With DFT-HSE06, we obtain for Ba3MgTa2O9 (space group P-3m1) a lattice constant a of 5.773 Å and a lattice constant c of 7.095 Å. In experiments on Ba3MgTa2O9 (P-3m1), a = 5.773, c = 7.094 Å (hexagonal perovskite, B-site ordered, ceramic, powder XRD). Calculations on orthorhombic silicon phosphide (space group Cmc2_1) with r2SCAN0 yield a lattice constant a of 3.509 Å, a lattice constant b of 20.457 Å and a lattice constant c of 14.555 Å. Experimentally, it has a = 3.526, b = 20.563, c = 13.666 Å (single crystal, 293 K, single-crystal X-ray diffraction, on the paper's own axes). Calculations on Tl2TeBr6 (space group P4/mnc) with DFT-PBEsol yield a lattice constant a of 7.232 Å and a lattice constant c of 11.004 Å. Experimentally, Tl2TeBr6 (P4/mnc) has a = 7.468, c = 10.682 Å (diffraction). With r2SCAN+D3, we obtain for potassium tungstate (space group C2/m) a lattice constant a of 12.301 Å, a lattice constant b of 6.031 Å, a lattice constant c of 7.465 Å and a cell angle β of 115.38 degrees. As measured, K2WO4 (C2/m) has a = 12.39, b = 6.105, c = 7.56 Å (crystal structure determination, on the paper's own axes). Calculations on LuCo3 (space group R-3m) with DFT-PBE yield a lattice constant a of 4.934 Å and a lattice constant c of 24.068 Å. Experimentally, it has a = 4.955, c = 24.101 Å (PuNi3 type, X-ray diffraction). Calculations on CsCl-type ScPt with vdW-DF-cx yield a lattice constant a of 3.263 Å. When it is measured, a = 3.27 Å (diffraction). With PBE0, we obtain for uranium trisilicide (space group Pm-3m) a lattice constant a of 4.016 Å. Measurements on it find a = 4.035 Å (Cu3Au type). With DFT-HSE06, we obtain for vanadium(III) oxychloride (space group Pmmn) a lattice constant a of 3.303 Å, a lattice constant b of 3.758 Å and a lattice constant c of 8.960 Å. When it is measured, a = 3.3, b = 3.78, c = 7.91 Å (diffraction, on the paper's own axes).